orthorhombic NiPt₂IrMo₄ (Amm2, #38) / TPSS / theoretical band gap: 0.00 eV
Hf3Mn2Pd (P4/mmm) / HSE06 hybrid DFT / theoretical band gap: 0.00 eV
monoclinic NbOBrI₂ (C2/m, #12), +1% biaxial strain parallel to (010), zero out-of-plane strain / HSE06+D3(BJ) / theoretical band gap: 1.41 eV
monoclinic Mo₂TaS₃Se₃ (Cm, #8), biaxial ε∥ = +1.5%, (001) plane / rev-vdW-DF2 / theoretical band gap: 0.00 eV
ramsdellite TiO2 (Pnma), +2% biaxial strain in the (100) plane, other dimensions held / GW (G0W0 from r²SCAN) / theoretical band gap: 4.02 eV; vs experiment: unstrained TiO2 (phase not stated): band gap 3.0 eV (bulk)
monoclinic ZnMg₂GeO₄ (C2/m, #12) / HSE06 hybrid DFT / theoretical band gap: 3.01 eV
hexagonal RhBa₃C₃N₃ (P6₃/m, #176), at 6 GPa / DFT (PBEsol) / theoretical band gap: 0.42 eV
gamma-gallium(II) selenide (R3m, #160), at 3 GPa / vdW-DF3-opt1 / theoretical band gap: 0.61 eV; vs experiment: GaSe (R3m) at ambient pressure: band gap 2.1 eV (Photoluminescence)
rhombohedral Pb₃MgSe₂Te₂ (R3m, #160) / HSE06 hybrid DFT / theoretical band gap: 0.94 eV
orthorhombic C₂H₆Cl₅SeTa (Cmc2₁, #36), biaxial ε∥ = -2%, (001) plane / r²SCANh / theoretical band gap: 3.20 eV
cubic RuNb₇ (Im3̄m, #229), +4.5% uniaxial deformation along [001], cell otherwise fixed / vdW-DF2 / theoretical band gap: 0.00 eV
monoclinic HgMnBr₂ (C2/m, #12) / r2SCAN meta-GGA / theoretical band gap: 1.86 eV
SbInF6 (R-3) / HSE06 hybrid DFT (remark: doubtful: it relaxed to a cell whose proportions differ from the given one's by over 8%) / theoretical band gap: 4.16 eV
hexagonal NaKRbSb (P6₃mc, #186) / r2SCAN meta-GGA / theoretical band gap: 0.77 eV
Cu2NbVO6 (R3) / HSE06 hybrid DFT / theoretical band gap: 1.90 eV
trigonal Cu₂Ni₃Co (P3m1, #156) / N12 / theoretical band gap: 0.00 eV
orthorhombic Si₄CSn₃ (Pmm2, #25), +2% biaxial strain parallel to (001), zero out-of-plane strain / HSE06 hybrid DFT / theoretical band gap: 0.00 eV
rhombohedral Sb₂Se₂Te (R3̄m, #166), +2% [0001] uniaxial strain / B3LYP+SOC / theoretical band gap: 1.10 eV
monoclinic C₅H₅ClIN (P2₁/m, #11) / DD-r²SCANH / theoretical band gap: 4.35 eV
tetragonal Tl₂SeCl₄Br₂ (I4/mmm, #139) / HSE06 hybrid DFT / theoretical band gap: 2.88 eV
monoclinic Mo₂TaHfZr₄C₈ (C2/m, #12), +2% biaxial strain parallel to (001), zero out-of-plane strain / DFT (PBEsol) / theoretical band gap: 0.00 eV
monoclinic PbSi₇C₂ (Cm, #8) / r2SCAN meta-GGA / theoretical band gap: 0.00 eV
rhombohedral GaAl₂Sc₂N₅ (R3̄m, #166) / HSE06 hybrid DFT / theoretical band gap: 2.40 eV
cubic RuMg₂H₆ (Fm3̄m, #225), at 12 GPa / HSE06 hybrid DFT / theoretical band gap: 4.49 eV